First-principles data

PBEsol predicts that TiWO5 (Pm, no. 6) (biaxially strained by +2% in the (001) plane, cell otherwise fixed) has a hole effective mass (harmonic mean over directions) of 2.037 m_0, a strain energy of 13.62 meV/atom and an average of the two in-plane principal stresses (tension taken as positive) of 9.350 GPa. MS2 gives La2TiFeO6 (R-3, no. 148) (+1% equibiaxial strain in (0001)) a magnetization M of 0.00 μ_B/atom. GFN1-xTB (tight binding) predicts that SnSi6C7 (R3m, no. 160) (+1.5% axial strain in the [11-20] direction) (remark: doubtful) has an effective mass of electrons of 0.69 m_0. In the lab, MgO (Fm-3m) shows a volume of 9.35 Å³/atom (300 K, diffraction). rev-vdW-DF2 gives MgO (P4/mmm) a mean atomic volume of 16.1 Å³/atom.